DFT results

Ba2RhZnN (P4/mmm) by r²SCAN+rVV10 -> nearest neighbours (Rh–N) 1.89 Å, nearest neighbours (Ba–N) 2.86 Å, nearest neighbours (Ba–Zn) 3.43 Å
bismuth copper selenide BiCuSe2 (No. 62) by r²SCAN+rVV10 shifted to the HSE06 gap -> refractive index at 589 nm (along a) 4.99, refractive index at 589 nm (along b) 4.74, refractive index at 589 nm (along c) 4.38
C3H9Cl3GaOP (No. 9) by r²SCAN+rVV10 -> volume 13.3 Å³ per atom [experimental value: volume = 13.82 Å³/atom (diffraction)]
scandium aluminum germanide Sc2AlGe (No. 11) by r2SCAN -> permittivity at 633 nm (ε1) 6.3, permittivity at 633 nm (ε2) 14